LDA run on tetragonal RuAl₂ (space group P4/mmm) finished: volume = 16 Å3/atom
PET-OMat-S (machine-learned potential) run on monoclinic SrCu₂GeS₂Se₂ (space group C2) finished: volume = 23 Å3/atom
r²SCAN+rVV10 run on rhombohedral AuNiO₂ (space group R3̄m) finished: volume = 11 Å3/atom
MACE-MPA-0 (machine-learned potential) run on orthorhombic RhIn₂ (space group Cmc2₁), ε_[001] = +3%, uniaxial finished: volume = 23 Å3/atom
PET-OMat-S (machine-learned potential) run on orthorhombic NbMoB₂ (space group Pmc2₁) finished: volume = 11 Å3/atom
r²SCAN+rVV10 run on trigonal NaSnIrH₆ (space group P3m1) finished: volume = 11 Å3/atom
PET-OMAD-S (machine-learned potential) run on tetragonal BaZnAg₂Ga (space group I4mm) finished: volume = 22 Å3/atom
GGA-PBEsol run on tetragonal HfSiO₄ (space group P4̄2₁m) finished: volume = 10 Å3/atom [measured: HfSiO4 (I41/amd): volume = 10.73 Å³/atom (diffraction)]
GGA-PBEsol run on monoclinic HfSiC₂ (space group Cm) finished: volume = 13 Å3/atom
GGA-PBEsol run on NbPt (space group Pmma) finished: volume = 16 Å3/atom
r²SCAN run on tetragonal Zr₂HfIn₃ (space group P4/mmm) finished: volume = 22 Å3/atom
GGA-PBEsol run on FeSi-type RuSi, ε_[110] = +0.5%, uniaxial finished: volume = 13 Å3/atom